Simulation summary

## Mo2Se3Te (space group No. 156)
SCAN results
computed maximum gap around the Fermi energy: 0.810 eV
computed occupied-unoccupied gap: 0.810 eV
observed: Mo2Se3Te (alloy, P63/mmc): optical gap 1.42 eV (1 layer, photoluminescence peak)

## MoSSe (space group No. 156)
GFN1-xTB (tight binding) results
remark: doubtful: it relaxed to a cell whose proportions differ from the given one's by over 8%
computed maximum gap around the Fermi energy: 0.537 eV
computed occupied-unoccupied gap: 0.537 eV
observed: MoSSe (P3m1): optical gap 1.78 eV (film, 1 layer, 0 K, photoluminescence of the neutral exciton)